Calculated properties

1. CsLa5H5S4 (0001) (space group R3m): DFT (r2SCAN) surface energy 0.43 J m⁻²
2. Ru: the Ru(0001) surface with 2 O and 1 H added, structure a17c59: our DFT code (PBEsol) energy relative to the starting structure -0.35 eV
3. InSe, doped with 10^16.55 cm⁻³ Zn, grown at 550 °C with anion share 1: VASP (PBEsol with hybrid band edges) (remark: in holes, at the solubility limit) log10 of the doping limit in cm⁻³ 1.952
4. LaGdAl2O6 (space group R32): DFT (r2SCAN) theoretical min. direct gap 4.24 eV
5. TmBO3 (space group C2/c): DFT (r2SCAN) (remark: 4f moments left out) net spin moment 0.00 μ_B/atom
6. ZnTe with dopant densities of 10^19.42 cm⁻³ for As and 10^20.7 cm⁻³ for S after growth at 1000 °C with anion share 0.37: VASP (PBEsol with hybrid band edges) base-10 logarithm of the hole concentration per cm³ 19.41, acceptor level above the valence band maximum 0.0495 eV, log10 of the compensating charge density in cm⁻³ 17.86, solute supersaturation Δμ -0.0169 eV
7. RaCuN (0 0 1) (space group P4/mmm): r2SCAN+rVV10 surface energy 1.15 J m⁻²
8. Be4P6N12Te (space group I-43m): hybrid DFT (HSE06) HSE06 bulk modulus 170 GPa, G_HSE06 113 GPa, modulus of elasticity (HSE06) 277 GPa
9. HfTa4C5 (space group I4/m): DFT (r2SCAN) ρ 14.10 g cm⁻³, E_hull (compound itself excluded from the hull) 3 meV per atom, cohesive energy 8.41 eV per atom, total density of states (TDOS) at EF 0.28 per eV per atom
10. RuB (space group P63/mmc), (10-12) surface: DFT (PBE) electron work function 4.80 eV
11. SnSe, doped with 10^19.6 cm⁻³ Li, grown at 450 °C with anion share 1: HSE (33% exact exchange) defect energies in mass action base-10 logarithm of the hole concentration per cm³ 19.61, log10 of the compensating charge density in cm⁻³ 15.45, solute supersaturation Δμ 0.160 eV
12. As2O5 (space group C2/c): DFT (r2SCAN) ρ 4.79 g cm⁻³, E_hull (compound itself excluded from the hull) 80 meV per atom, cohesive energy 3.98 eV per atom [measured: As2O5 (P212121): cohesive energy 4.0329 eV per atom (0 K); As2O5 (amorphous): density 4.32 g/cm³ (298 K)]
13. LuMg2 (space group I4/mmm): DFT (r2SCAN) mean atomic volume 24.6 Å³/atom
14. Ge with 50% Si, doped with 10^19.8 cm⁻³ Ga, grown at 600 °C: HSE (25% exact exchange in Si, 33% in Ge) acceptor level above the valence band maximum 0.0306 eV
15. Ra3BiN (space group Pm-3m), (110) surface: r2SCAN+rVV10 surface energy 0.48 J m⁻²
16. Si3BC3P (space group P3m1): hybrid DFT (HSE06) theoretical min. direct gap 3.36 eV
17. Ba2ZnTeO6 (space group Fm-3m): hybrid DFT (HSE06) theoretical min. direct gap 2.62 eV
18. aluminum-doped 4H-SiC with a doping concentration of 10^20.3 cm⁻³, grown at 2200 °C, an anion share of 0.9 and a hydrogen pressure of 10^−1 bar: our DFT code (r2SCAN) (remark: hydrogen from H2 or its compound with the anion, whichever gives it the lower chemical potential) base-10 logarithm of the hole concentration per cm³ 20.11, log10 of the compensating charge density in cm⁻³ 16.2, solute supersaturation Δμ -0.344 eV
19. La5Tl2 (0 0 1) (space group I4/mmm): DFT (PBE) surface energy 0.55 J m⁻²
20. BaPt2Al2 (1 0 3) (space group I4/mmm): DFT (r2SCAN) electron work function 3.28 eV
21. Na3AlO3 (space group C2/m): DFT (r2SCAN) ρ 2.65 g cm⁻³, E_hull (compound itself excluded from the hull) 32 meV per atom, cohesive energy 4.40 eV per atom
22. Ge: germanium with 1 As added and 2 Ge removed, in charge state +1, structure 82f32a: DFT (r2SCAN) energy relative to the starting structure 0.40 eV
23. Ce3Pa17 (space group P4/mmm): DFT (r2SCAN) ρ 14.73 g cm⁻³, E_hull (compound itself excluded from the hull) 25 meV per atom, cohesive energy 5.99 eV per atom, total density of states (TDOS) at EF 2.12 per eV per atom
24. GaP, doped with 10^17 cm⁻³ Be, grown at 900 °C with anion share 0.5: our DFT code (r2SCAN) (remark: an upper limit) log10 of the compensating charge density in cm⁻³ 12
25. TiN on 1.8 nm HfO2 and 0.7 nm SiO2, oxygen plane with 3 vacant, contact plane with 4 vacant, second plane with 1 O: VASP (PBE) VT -0.544 V, 2D carrier density in the channel 20.6 10¹²/cm², gate effective work function 3.66 eV
26. corundum-type Ir2O3: DFT (r2SCAN) net spin moment 0.00 μ_B/atom
27. GaAs: GaAs with 2 N and 1 O added, and 1 As removed, in charge state +1, structure daaf36: DFT (r2SCAN) energy relative to the starting structure -1.80 eV
28. BaZnF4 (space group Cmc21): DFT (r2SCAN) mean atomic volume 14.8 Å³/atom [measured: volume 14.87 Å³/atom (200 K, diffraction)]
29. Rh2In2Sn (space group P-3m1): DFT (r2SCAN) mean atomic volume 19.1 Å³/atom
30. +0%-strained heterostructure on GaN with the barrier sequence (AlN)_13(GaN)_1, a top contact of TiN and In incorporated in channel plane 3: our DFT code (PBE) (remark: planes in order from the GaN) sheet density 31.0 10¹²/cm², average potential barrier height 1.76 eV, lowest buckling distance among the nitride planes 0.57 Å, depth of the two-dimensional electron system (2DES) 5.76 Å, energy difference between subbands 0.974 eV
31. Ti2Os (1 1 0) (space group I4/mmm): DFT (PBE) surface energy 2.09 J m⁻²
32. Pr2FeCoSi6 (space group P4mm): DFT (r2SCAN) mean atomic volume 16.5 Å³/atom